InGa2As3 (space group Imm2) by PET-OMat-S (machine-learned potential) → formation energy -0.29 eV/atom
Ge1 O7 Si1 Y2 (space group Cm, #8), +1% biaxial strain in the (010) plane, other dimensions held by r2SCAN (remark: doubtful) → harmonic average of the effective mass of holes over crystal directions 3.073 mₑ
Ag1 Cl1 (space group P63mc, #186) by PBEsol → harmonic average of the effective mass of holes over crystal directions 0.731 mₑ
rock-salt PbS, at 4 GPa by WC → polycrystalline shear modulus in the Voigt-Reuss-Hill approximation 38.05 GPa, VRH-averaged elastic modulus E 98.48 GPa, C11 198.1 GPa, C12 20.49 GPa, C44 19.79 GPa, νH 0.294 [lab value: PbS (Fm-3m) at ambient pressure: shear modulus = 34.3 GPa (treated as isotropic solid); PbS (cubic, Fm-3m) at ambient pressure: C44 = 24.8 GPa, Poisson's ratio = 0.27 (polycrystal, 293 K); PbS (galena, Fm-3m) at ambient pressure: Young's modulus = 83.3 GPa (isotropic mean value for mineral), C11 = 124 GPa (298 K), C12 = 29.8 GPa (single crystal, 298 K)]
Ge1 N8 Si4 Sn1 (space group P1, #1) by PBEsol (remark: doubtful) → formation energy -0.72 eV/atom
rock-salt ScN, +0.5% uniaxial strain along [001] by PBEsol (remark: without LO-TO splitting) → top zone-centre optical mode 308 cm^-1 [lab value: ScN (Fm-3m): highest zone-centre phonon = 340.7 cm⁻¹ (film, spectroscopic ellipsometry)]
Ge1 Ir2 Si2 (space group I4/mmm, #139), +1.5% biaxial strain in the (001) plane by PBEsol → lattice parameter along the a axis 4.137 angstrom, unit-cell parameter c 9.385 angstrom, ρ 10.61 g/cm3, ⟨dNN⟩ 2.506 angstrom, shortest bond length from Ge to its first coordination sphere 3.128 angstrom, distance from Ge to its farthest first-shell neighbor 3.146 angstrom
cubic BP by GFN1-xTB (tight binding) → mean atomic volume 12.0 Å^3/atom [lab value: volume = 11.68 Å³/atom (diffraction)]
Cr1 O6 Rb1 V1 (space group Imma, #74) by LDA → ρ 4.160 g/cm3, ⟨dNN⟩ 1.928 angstrom, lattice parameter along the a axis 6.798 angstrom, lattice parameter b 6.890 angstrom, unit-cell parameter c 9.694 angstrom, Cr-site bond length averaged over the 6 nearest neighbours 1.784 angstrom
B2 TiCu (space group Pm-3m) by r2SCAN → magnetic moment per atom 0.50 μ_B/atom
SrAl2ZrO6 (space group Imm2), +0.8% biaxial strain in the (001) plane by rigid-ion Morse (force field) → mean atomic volume 10.6 Å^3/atom
S2 Zr1, nanosheet, on the lattice of ZrSe2 by rSCAN → CBM depth below vacuum 5.95 eV